Calculated properties

We ran PBEsol on Fe₆SnSi [P4/mmm, No. 123] (uniaxial strain ∥ [110]: +2.4%) and found that its a is 4.007 Å, its lattice constant c is 5.933 Å, its mass density is 8.403 g/cc, its avg. NN distance r_NN is 2.457 Å, its minimum distance from Fe to its nearest neighbors is 2.420 Å and its distance from Fe to its farthest first-shell neighbor is 2.966 Å.
We ran r2SCAN on HfSi3O8 [C2/m] and found that its a is 8.555 Å, its b is 5.719 Å, its lattice constant c is 4.346 Å, its mass density is 6.108 g/cc, its avg. NN distance r_NN is 1.805 Å and its β (conventional cell) is 92.37 degrees.
When Sn5OSe4 [C2/m] (at 3 GPa) is calculated with PBEsol, the a is 13.19 Å, the b is 4.095 Å, the lattice constant c is 9.602 Å, the mass density is 6.750 g/cc, the avg. NN distance r_NN is 2.694 Å and the mean distance between the oxygen site and the 6 closest atoms is 2.576 Å.
When Nb₁₁Ta [Cmmm, No. 65] is calculated with r2SCAN (remark: doubtful: the k-mesh, or the interpolation on it, may be too coarse), the a is 4.676 Å, the b is 14.02 Å, the minimum distance from Nb to its nearest neighbors is 2.843 Å and the distance from Nb to its farthest first-shell neighbor is 2.874 Å.
When Cr₂CdC [Cm, No. 8] (parallel magnetic moments) is calculated with PBEsol, the a is 4.966 Å, the b is 2.868 Å, the lattice constant c is 6.914 Å, the mass density is 7.935 g/cc and the avg. NN distance r_NN is 2.172 Å.
We ran HSE06 on Li₄OBr₂ [I4/mmm, No. 139] ((110) in-plane biaxial strain of -1%) and found that its a is 3.893 Å, its lattice constant c is 13.66 Å, its mass density is 3.267 g/cc, its avg. NN distance r_NN is 2.144 Å, its minimum distance from Li to its nearest neighbors is 1.880 Å and its distance from Li to its farthest first-shell neighbor is 1.946 Å.
We ran r2SCAN on Mo₃Rh [Pm3̄n, No. 223] and found that its a is 4.960 Å, its mass density is 10.63 g/cc, its avg. NN distance r_NN is 2.553 Å, its minimum distance from Rh to its nearest neighbors is 2.773 Å and its distance from Rh to its farthest first-shell neighbor is 2.773 Å.
When CoNiB [Aem2, No. 39] ((100) in-plane biaxial strain of -1.5%) is calculated with PBEsol, the a is 7.057 Å, the b is 4.087 Å, the lattice constant c is 6.868 Å, the mass density is 8.614 g/cc, the avg. NN distance r_NN is 2.079 Å and the minimum distance from B to its nearest neighbors is 2.043 Å.
We ran r2SCAN on BaAu₃Si [P4/nmm, No. 129] and found that its a is 6.595 Å, its lattice constant c is 5.240 Å, its mass density is 11.02 g/cc and its avg. NN distance r_NN is 2.670 Å. As measured, BaAu3Si (P4/nmm) has a = 6.488, c = 5.305 Å (single crystal, single-crystal X-ray diffraction).
We ran r²SCAN+D3(BJ) on CCl₂F₃I [Cmce, No. 64] and found that its a is 6.885 Å, its b is 8.012 Å, its lattice constant c is 21.34 Å, its mass density is 3.011 g/cc, its avg. NN distance r_NN is 1.783 Å and its minimum distance from F to its nearest neighbors is 1.311 Å.
When Zr₄MoN₄ [I4/m, No. 87] is calculated with r2SCAN, the a is 7.071 Å, the lattice constant c is 4.590 Å, the mass density is 7.479 g/cc, the avg. NN distance r_NN is 2.225 Å, the minimum distance from Zr to its nearest neighbors is 2.223 Å and the distance from Zr to its farthest first-shell neighbor is 2.295 Å.
When SrCu₂O₂ [I4₁/amd, No. 141] ((001) in-plane biaxial strain of -1%) is calculated with r2SCAN, the a is 5.402 Å, the lattice constant c is 9.914 Å, the mass density is 5.665 g/cc, the avg. NN distance r_NN is 1.967 Å, the minimum distance from Sr to its nearest neighbors is 2.465 Å and the distance from Sr to its farthest first-shell neighbor is 2.701 Å. Experiment gives unstrained SrCu2O2 (I41/amd) a = 5.48 Å (single crystal, X-ray diffraction) and a density of 5.51 g/cm³ (single crystal, direct density measurement).
When Ca3In2O6 [I4/mmm] (at 3 GPa) is calculated with r2SCAN, the a is 4.036 Å, the lattice constant c is 19.20 Å, the mass density is 4.734 g/cc, the avg. NN distance r_NN is 2.110 Å, the minimum distance from O to its nearest neighbors is 2.047 Å and the distance from O to its farthest first-shell neighbor is 2.142 Å.
When Mg₂In₂S₃Te₂ [P3̄m1, No. 164] is calculated with r²SCAN+D3(BJ), the a is 4.043 Å, the lattice constant c is 16.52 Å, the mass density is 4.469 g/cc and the avg. NN distance r_NN is 2.562 Å.
When MgNi₄Ga₃ [R3̄m, No. 166] (at 8 gigapascals) is calculated with r2SCAN, the a is 4.044 Å, the lattice constant c is 19.78 Å, the mass density is 8.327 g/cc, the avg. NN distance r_NN is 2.422 Å, the minimum distance from Ga to its nearest neighbors is 2.370 Å and the distance from Ga to its farthest first-shell neighbor is 2.901 Å.
When RbCd₄Bi₃ [P4/mmm, No. 123] is calculated with r2SCAN (remark: doubtful: two programs disagree under PBEsol), the a is 4.822 Å and the lattice constant c is 11.44 Å.
When RaSnCl6 [R-3] is calculated with HSE06, the a is 9.619 Å, the lattice constant c is 8.469 Å, the mass density is 4.092 g/cc and the avg. NN distance r_NN is 2.558 Å.
When ZrTi₂GeO₈ [Cm, No. 8] is calculated with r2SCAN, the a is 10.64 Å, the b is 3.808 Å, the lattice constant c is 7.576 Å, the mass density is 4.488 g/cc, the avg. NN distance r_NN is 1.916 Å and the β (conventional cell) is 110.9 degrees.
When BiTl₂FeO₆ [P1, No. 1] (parallel magnetic moments) is calculated with PBEsol, the a is 5.651 Å, the b is 5.651 Å, the lattice constant c is 5.914 Å, the mass density is 9.369 g/cc and the avg. NN distance r_NN is 2.096 Å.
We ran r²SCAN+rVV10 on TiZrTaSe₆ [P3m1, No. 156] ((0001) in-plane biaxial strain of -1.5%) and found that its a is 3.555 Å, its lattice constant c is 18.64 Å, its mass density is 6.462 g/cc, its avg. NN distance r_NN is 2.602 Å, its minimum distance from Ta to its nearest neighbors is 2.605 Å and its distance from Ta to its farthest first-shell neighbor is 2.606 Å.
We ran HSE06+D3 on dichlorodifluoromethane [Fdd2, No. 43] and found that its a is 10.54 Å, its b is 15.43 Å, its lattice constant c is 5.124 Å, its mass density is 1.928 g/cc, its avg. NN distance r_NN is 1.502 Å and its minimum distance from Cl to its nearest neighbors is 1.741 Å. In the lab, CCl2F2 (Fdd2) shows a = 10.168, b = 14.964, c = 5.1 Å (1.5 K, powder neutron diffraction, on the paper's own axes).
We ran r2SCAN on Cd₃Zn₃S₂Se₄ [Pm, No. 6] and found that its a is 7.107 Å, its b is 4.091 Å, its lattice constant c is 10.13 Å, its mass density is 5.150 g/cc, its avg. NN distance r_NN is 2.458 Å and its β (conventional cell) is 90.26 degrees.
When Au3AgSn4 [R3] is calculated with PBEsol, the a is 8.644 Å, the lattice constant c is 7.920 Å, the mass density is 11.41 g/cc and the avg. NN distance r_NN is 2.840 Å.
When B19 VPt is calculated with r2SCAN, the a is 4.382 Å, the b is 2.683 Å, the lattice constant c is 4.781 Å, the mass density is 14.54 g/cc and the avg. NN distance r_NN is 2.666 Å. Experiment gives it a = 4.42 Å (on the paper's own axes).
We ran r2SCAN on NiCuAl [Imma] (at 4.5 GPa) and found that its a is 4.556 Å, its b is 4.786 Å, its lattice constant c is 6.579 Å, its mass density is 6.908 g/cc, its avg. NN distance r_NN is 2.439 Å and its minimum distance from Ni to its nearest neighbors is 2.331 Å.
We ran r2SCAN on Zr6CN5 [C2/m] (-2% uniaxial strain along [010]) and found that its a is 5.667 Å, its b is 9.584 Å, its lattice constant c is 5.673 Å, its mass density is 7.186 g/cc, its avg. NN distance r_NN is 2.278 Å and its minimum distance from Zr to its nearest neighbors is 2.270 Å.
We ran PBEsol on NaTbO₂ [R3̄m, No. 166] and found that its a is 3.409 Å, its lattice constant c is 16.54 Å, its mass density is 6.400 g/cc and its avg. NN distance r_NN is 2.351 Å.
We ran r2SCAN on Ti₄Mo₃ [C2/m, No. 12] and found that its a is 9.623 Å, its b is 4.470 Å, its lattice constant c is 5.285 Å, its mass density is 7.051 g/cc, its avg. NN distance r_NN is 2.688 Å and its β (conventional cell) is 96.72 degrees.
When copper aluminum ditelluride [I4̄2d, No. 122] ((001) in-plane biaxial strain of -3%) is calculated with HSE06, the a is 5.888 Å, the lattice constant c is 12.38 Å, the mass density is 5.347 g/cc, the avg. NN distance r_NN is 2.584 Å, the minimum distance from Al to its nearest neighbors is 2.615 Å and the distance from Al to its farthest first-shell neighbor is 2.615 Å. Measurements on unstrained CuAlTe2 (chalcopyrite, I-42d) find a = 5.976, c = 11.8 Å (298 K) and a density of 5.5 g/cm³.
When SmCoSi [P4/nmm, No. 129] is calculated with PBEsol, the a is 3.875 Å, the lattice constant c is 7.071 Å, the mass density is 7.425 g/cc and the avg. NN distance r_NN is 2.510 Å. When it is measured, a = 4.01, c = 6.776 Å (PbFCl type).
We ran HSE06 on Pb₂ZrO₄ [I4/mmm, No. 139] (at 12 gigapascals) and found that its a is 4.034 Å, its lattice constant c is 12.50 Å, its mass density is 9.297 g/cc, its avg. NN distance r_NN is 2.111 Å and its mean distance between the zirconium site and the 6 closest atoms is 2.042 Å.
When TiCo₇ [Fm3̄m, No. 225] is calculated with PBEsol, the a is 7.000 Å, the mass density is 8.915 g/cc, the avg. NN distance r_NN is 2.475 Å, the minimum distance from Ti to its nearest neighbors is 2.475 Å and the distance from Ti to its farthest first-shell neighbor is 2.475 Å.